Simulation summary

We ran DFT-HSE06 on orthorhombic LaYO3 (Pnma) (at p = 6 GPa) and found that its computed band gap is 6.36 eV.

Experiment gives ScNaTe2 (R-3m) a band gap of 1.2 eV (powder, optical absorption). We ran revTPSS on rhombohedral ScNaTe2 (R3m) and found that its computed band gap is 0.91 eV.

When orthorhombic SnPb2SiO8 (Cmmm) is calculated with DFT-HSE06, the computed minimum direct band gap is 1.223 eV.

We ran AK13 on rhombohedral CaTlSeI (R3m) and found that its ε_∞ (isotropic average) is 4.516, its polarization-averaged long-wavelength refractive index is 2.125 and its birefringence n_∥ − n_⊥ relative to the optic axis is 0.032.

When tetragonal Be4Se3S (I4mm) is calculated with DFT (LDA) (remark: doubtful: it includes the strain energy of another functional's geometry), the ΔE_mix vs. P4/nmm BeSe and P4/nmm BeS is 2.717 meV/atom.

When Ag2ZnSiS4 (Pc) (+1.5% biaxial strain in the (010) plane) is calculated with MACE-MPA-0 (machine-learned potential), the volume is 21.7 Å³/atom.

When triclinic RbCdSbBr3Cl3 (P1) is calculated with DFT-r2SCAN, the highest Γ-point phonon frequency of the simulation cell is 228.0 cm^-1 and the ΔE_mix vs. P312 RbCdSbCl6 and P312 RbCdSbBr6 is -1.048 meV/atom.

We ran PET-OMat-S (machine-learned potential) on tetragonal HfCuSi2 (P4/nmm) (ε_biax = -1.2% in the (001) plane) (remark: without LO-TO splitting) and found that its highest phonon wavenumber at q = 0 (without LO–TO splitting) is 355 cm^-1.